Simulation summary

Mg3NiO4 (space group Pm-3m)
functional: HSE06 hybrid DFT
calculated widest DOS gap near the Fermi level E_F: 5.093 eV
calculated HOMO-LUMO energy gap ΔE_HL: 5.093 eV
maximum site-projected spin moment: 1.685 Bohr magnetons

MgCN₂ (space group R3̄m, No. 166), Se dopant on a N site (SeN), 1 in 32
functional: r2SCAN meta-GGA
calculated widest DOS gap near the Fermi level E_F: 3.308 eV
calculated HOMO-LUMO energy gap ΔE_HL: 0.000 eV

CsRb₂BiF₆ (space group R3, No. 146)
functional: B3LYP
calculated widest DOS gap near the Fermi level E_F: 6.674 eV
calculated HOMO-LUMO energy gap ΔE_HL: 6.674 eV

ScBi₃S₆ (space group R3̄, No. 148), I dopant on a S site (IS) (site 1 of 2), 8.33% I
functional: HSE06 hybrid DFT
calculated widest DOS gap near the Fermi level E_F: 1.348 eV
calculated HOMO-LUMO energy gap ΔE_HL: 0.000 eV

chalcopyrite MgGeP₂, Te dopant on a P site (TeP), 1 in 16
functional: HSE06 hybrid DFT
calculated widest DOS gap near the Fermi level E_F: 1.582 eV
calculated HOMO-LUMO energy gap ΔE_HL: 0.000 eV
expt.: undoped MgGeP2 (sphalerite, F-43m): band gap 2.0 eV

wurtzite CdSe (space group P63mc), Zn substituting for Cd, 4.17% Zn
functional: HSE06 hybrid DFT
calculated widest DOS gap near the Fermi level E_F: 1.554 eV
calculated HOMO-LUMO energy gap ΔE_HL: 1.554 eV
expt.: undoped CdSe (α, P63mc): band gap 1.74 eV (298 K)

Sr₂ZnTeO₆ (space group C2/m, No. 12), Sb dopant on a Zn site (SbZn), 1 in 4
functional: LMBJ
remark: doubtful
calculated widest DOS gap near the Fermi level E_F: 1.476 eV
expt.: undoped Sr2ZnTeO6 (C2/m): band gap 4.14 eV (powder, 298 K, diffuse reflectance)

ordered In₀.₅Al₀.₅P₀.₇₅As₀.₂₅ (space group Cmm2, No. 35), neutral As vacancy (VAs), 32-atom cell
functional: HSE06 hybrid DFT
calculated widest DOS gap near the Fermi level E_F: 1.227 eV
calculated HOMO-LUMO energy gap ΔE_HL: 0.000 eV
M_tot per cell: 1 Bohr magnetons
maximum site-projected spin moment: 0.076 Bohr magnetons

AgCrTiS4 (space group P2/m)
functional: PBEsol0
calculated widest DOS gap near the Fermi level E_F: 1.491 eV
calculated HOMO-LUMO energy gap ΔE_HL: 1.491 eV
maximum site-projected spin moment: 2.921 Bohr magnetons

Cs₂InF₅ (space group P4/mmm, No. 123), Sr dopant on a Cs site (SrCs), 1 in 8
functional: DFT (PBEsol)
calculated widest DOS gap near the Fermi level E_F: 4.697 eV
calculated HOMO-LUMO energy gap ΔE_HL: 0.000 eV

InGaAs2 (space group P-4m2), neutral Ga-on-In antisite, 32-atom cell
functional: r2SCAN meta-GGA
calculated widest DOS gap near the Fermi level E_F: 0.294 eV
calculated HOMO-LUMO energy gap ΔE_HL: 0.294 eV
expt.: Ga0.5In0.5As (alloy, F-43m): band gap 0.72 eV (polycrystal, 300 K, direct, n = 5e16 to 2.5e18 cm-3, photoconductivity)

Rb₂Li₂ZrTe₄ (space group C2, No. 5), neutral Li antisite on the Zr site (LiZr), 36-atom cell
functional: HSE06 hybrid DFT
calculated widest DOS gap near the Fermi level E_F: 1.658 eV
calculated HOMO-LUMO energy gap ΔE_HL: 0.000 eV
M_tot per cell: 1 Bohr magnetons
maximum site-projected spin moment: 0.176 Bohr magnetons

ScPS4, Pb substituting for Sc in a sheet, 1 in 6
functional: HSE06 hybrid DFT
calculated widest DOS gap near the Fermi level E_F: 2.116 eV
calculated HOMO-LUMO energy gap ΔE_HL: 0.668 eV
M_tot per cell: 1 Bohr magnetons
maximum site-projected spin moment: 0.145 Bohr magnetons

Sr₂SnO₄ (space group Pbam, No. 55), Sb dopant on a Sn site (SbSn), 1 in 4
functional: HSE06 hybrid DFT
calculated widest DOS gap near the Fermi level E_F: 3.305 eV
calculated HOMO-LUMO energy gap ΔE_HL: 0.000 eV
expt.: undoped Sr2SnO4 (Cmce): optical gap 4.6 eV (roughly, at an unstated temperature, by optical absorption)

ordered Ba₀.₂₅Sr₀.₇₅ZrO₃ (space group Pm, No. 6), neutral O vacancy (VO) (site 1 of 8), 40-atom cell
functional: HSE06 hybrid DFT
calculated widest DOS gap near the Fermi level E_F: 3.793 eV
calculated HOMO-LUMO energy gap ΔE_HL: 1.325 eV

ordered Cd₀.₅Zn₀.₅S (space group Cm, No. 8), Bi dopant on a Cd site (BiCd) (site 1 of 2), 1 in 8
functional: DFT-LDA
calculated widest DOS gap near the Fermi level E_F: 1.378 eV
calculated HOMO-LUMO energy gap ΔE_HL: 0.000 eV

Pb5CdS6 (space group P-3m1), neutral S vacancy (site 2 of 3), 36-atom cell
functional: DFT (PBEsol)
calculated widest DOS gap near the Fermi level E_F: 0.393 eV
calculated HOMO-LUMO energy gap ΔE_HL: 0.393 eV

In₇Te₁₀ (space group R32, No. 155), Fe dopant on a Te site (FeTe) (site 5 of 5), 1 in 20
functional: HSE06 hybrid DFT
calculated widest DOS gap near the Fermi level E_F: 0.650 eV
calculated HOMO-LUMO energy gap ΔE_HL: 0.650 eV
M_tot per cell: 2 Bohr magnetons
maximum site-projected spin moment: 3.185 Bohr magnetons

ilmenite-type ZnSiO₃, In dopant on a Zn site (InZn), 1 in 8
functional: r2SCAN+D3(BJ)-ATM
calculated widest DOS gap near the Fermi level E_F: 3.881 eV
calculated HOMO-LUMO energy gap ΔE_HL: 0.000 eV

ordered In₀.₆Al₀.₄Sb (space group Cm, No. 8), neutral Al antisite on the In site (AlIn) (site 1 of 2), 30-atom cell
functional: HSE06 hybrid DFT
calculated widest DOS gap near the Fermi level E_F: 1.043 eV
calculated HOMO-LUMO energy gap ΔE_HL: 1.043 eV

In₂Ga₂Al₃N₇ (space group R3m, No. 160)
functional: HSE06 hybrid DFT
calculated widest DOS gap near the Fermi level E_F: 2.001 eV
calculated HOMO-LUMO energy gap ΔE_HL: 2.001 eV

HgZn₆S₅Se₂ (space group Cm, No. 8), As dopant on a S site (AsS) (site 1 of 5), 1 in 15
functional: r2SCAN meta-GGA
calculated widest DOS gap near the Fermi level E_F: 0.995 eV
calculated HOMO-LUMO energy gap ΔE_HL: 0.000 eV

FePSe (space group P2₁/c, No. 14)
functional: HSE06 hybrid DFT
calculated widest DOS gap near the Fermi level E_F: 1.180 eV

Zn₃S₂Te (space group Imm2, No. 44), neutral Te vacancy (VTe), 30-atom cell
functional: DFT-LDA
calculated widest DOS gap near the Fermi level E_F: 1.542 eV
calculated HOMO-LUMO energy gap ΔE_HL: 1.542 eV